formula	space group	system	method	remark	result	experiment
WRh3	P63/mmc, no. 194	In_Rh center, on 1 of 18 sublattice sites	r2SCAN	-	substitution energy 1.10 eV	-
AlPS2Se2	P222, no. 16	neutral V_S center, 24 atoms per supercell	LDA	-	calculated widest gap in the density of states around E_F 1.356 eV; calculated highest occupied to lowest unoccupied eigenvalue gap 1.356 eV	-
ScAuSnS4	Imma	-	r2SCAN	-	polycrystalline shear modulus in the Voigt-Reuss-Hill approximation 24.61 GPa; modulus of elasticity (Hill average) 66.91 GPa; max. Γ phonon freq. (computed cell) 364.8 cm^-1; ν_H 0.359; longitudinal sound velocity v_l (polycrystalline) 4.605 km/s; polycrystalline transverse sound velocity 2.158 km/s	-
Ta2VSi2	P4/mbm, no. 127	Cr_V center, on 1 of 6 sublattice sites	r2SCAN	doubtful: the cells may be in different spin or electronic states, so their differences needn't come from the stated change	lattice constant a 6.479 Å; cell length c 3.541 Å; avg. dopant–NN distance (4 neighbors) 2.529 Å; relative change in volume per atom 0.241 %	-
(010)-oriented Ti3Ir2CuGaAl2 surface	Amm2, no. 38	6.2 Å slab	PBEsol	-	surface energy per unit area 2.57 J/m^2	-
Mg9In2Al	P4/mmm, no. 123	-	HSE12s	-	density of electronic states g(E) within roughly 0.4 eV on either side of the Fermi level 0.358 states/eV per atom	-
Ag6Zn6Sn	C2/m, no. 12	-	r2SCAN+SOC	-	density of electronic states g(E) within roughly 0.4 eV on either side of the Fermi level 0.254 states/eV per atom	-
Co2ZrSi2	I4/mmm	Zn substituting for Co, 1 in 10	N12	-	density of electronic states g(E) within roughly 0.4 eV on either side of the Fermi level 0.614 states/eV per atom	-
(110)-oriented MgZrRuRh surface	F-43m, no. 216	8.9 Å slab	HSE03	-	E_vac − E_F 4.16 eV	-
LiYW2O8	P2/c	Cu substituting for Li, 1 in 4	r2SCAN	-	lattice constant a 4.977 Å; b-axis length 5.889 Å; cell length c 10.89 Å; avg. dopant–NN distance (4 neighbors) 2.061 Å; relative change in volume per atom 0.082 %	-
TiGa6	P63/mmc, no. 194	neutral Ti_Ga center (site 1 of 2), 28-atom simulation cell, Ga-rich chemical potentials	HSE06	doubtful: it includes the strain energy of another functional's geometry	defect formation energy 1.39 eV	-
zinc-blende BP	F-43m, no. 216	-	LAK	-	volume 11.8 Å^3/atom	volume = 11.68 Å³/atom (diffraction)